Simulation summary

At the r²SCAN level, the (131) surface plane of Ra5YO6 [C2/m] shows a surface energy γ of 0.30 J/m2.
At the the study of doping limits (r²SCAN, against HSE06's band edges) level, SrCa(CO3)2 [Pmc2_1] shows an n-type doping limit below the CBM of 2.00 eV.
At the r²SCAN+rVV10 level, CaTeF6 [Fm-3m] shows an elastic shear modulus of 22 GPa and a modulus of elasticity in tension of 58 GPa.
According to r²SCAN+rVV10, Al4GeTe4 [I-4] has a calculated band-gap energy of 1.90 eV.
At the r²SCAN level, YSb3Te6 [R3m] shows an elastic shear modulus of 15 GPa and a modulus of elasticity in tension of 38 GPa.
At the r²SCAN+rVV10 level, Zr3PtC [Pnma] shows a cell volume per atom of 17.8 Å³ per atom.
At the PBE0 level, Ba(C2H2O4)(C2O4)·2H2O [C2/c] shows a calculated band-gap energy of 5.75 eV.
At the r²SCAN+rVV10 level, Te2Br2Cl2 [P1] shows a mass per unit volume of 4.30 g/cm^3, an energy relative to the most stable decomposition products of 42 meV per atom and a cohesive energy of 2.23 eV atom⁻¹.
At the r²SCAN+rVV10 level, the (102) surface plane of As2Se2S [C2/m] shows a surface energy γ of 0.25 J/m2.
According to r²SCAN+rVV10, CuGeAsS [Pca21] has a mass per unit volume of 5.09 g/cm^3, an energy relative to the most stable decomposition products of 21 meV per atom and a cohesive energy of 3.82 eV atom⁻¹.
According to r²SCAN, the (032) surface plane of Mg2GeSiN4 [Pc] (remark: may be polar) has a surface energy γ of 2.19 J/m2.
According to r²SCAN, CaNi4Ga2 [I4/mcm] has an elastic shear modulus of 31 GPa and a modulus of elasticity in tension of 86 GPa.
According to G₀W₀@r²SCAN (with r²SCAN's spin-orbit coupling added), Li2In2GeSe6 [Cc] has a smallest direct bandgap in single-shot GW (G₀W₀) with spin–orbit effects of 2.64 eV and a calculated difference between the direct and fundamental band gaps (G0W0+SOC) of 0.00 eV.
According to r²SCAN+U, BaV10O17 [C2/c] has an elastic shear modulus of 90 GPa and a modulus of elasticity in tension of 230 GPa.
At the r²SCAN level, Mg3V2O8 [Cmce] shows a hole polaron level above the VBM of 1.70 eV and an E_ST (hole) of 0.60 eV.
According to r²SCAN+rVV10, Tl3BiTe [P2_1/m] has a formation energy of -0.18 eV atom⁻¹.
At the r²SCAN level, the (105) surface of Sc2ZrN3 [Immm] shows a surface energy γ of 1.82 J/m2.
At the r²SCAN level, Bi7InV24O72 [C2] shows a formation energy of -2.27 eV atom⁻¹.
According to r²SCANh, Mg8Hg3GeS12 [P1] has a calculated direct gap E_g^dir of 2.15 eV, a calculated energy gap including spin-orbit interaction of 1.82 eV, a mass per unit volume of 3.67 g/cm^3 and an energy relative to the most stable decomposition products of 93 meV per atom.
At the r²SCAN level, LiHf7N8 [Fm-3m] shows a formation energy of -1.87 eV atom⁻¹.
According to r²SCAN, Mo4Cr [I4/m] has a total magnetic moment per atom of 0.00 μ_B/atom.
At the HSE level, CaWO4 [C2/c] shows a calculated band-gap energy of 4.93 eV.
At the r²SCAN level, TaO [Pm-3m] (spin-unpolarized) shows a calculated band-gap energy of 0.00 eV.
At the r²SCAN level, Er2GeS [I4_1/amd] shows a cell volume per atom of 22.5 Å³ per atom.
According to r²SCAN, the (10-14) surface of HfTaC2 [R-3m] has an energy of oxygen adsorption with the regularized-restored SCAN (r²SCAN) functional of 0.097 eV.
At the r²SCAN level, La4ZrN4 [C2/m] (remark: the magnetic order is undecided) shows a maximum atomic magnetic moment μ_max of 0.06 μB, a net magnetization of 0.06 T and a modulus of the electron spin polarization P(E_F) of 21 %.
According to r²SCAN+rVV10, Ca3PdSb2 [Pnma] has an elastic shear modulus of 28 GPa and a modulus of elasticity in tension of 70 GPa.
According to r²SCAN, the neutral point defect V_O in parakeldyshite (Na2ZrSi2O7) (O-rich limit) has a formation enthalpy of 5.88 eV.
According to r²SCAN, SmNiSi2 [Cmcm] has a bulk elastic modulus of 127 GPa.
At the r²SCAN level, Sr7PbMn4Sb4O24 [I-4] shows a bulk elastic modulus of 151 GPa.
At the G₀W₀@r²SCAN level, CsGaS3 [P2_1/c] shows a calculated G0W0 band gap of 4.62 eV. In experiments on CsGaS3 (P21/c), the band gap is 2.78 eV (powder, optical absorption edge).
According to r²SCAN+rVV10, against HSE06's band edges, the point defect Ni_i in Bi3O2S3 [I4/mmm] has a deepest defect transition level, from the nearer of the VBM and CBM of 0.20 eV.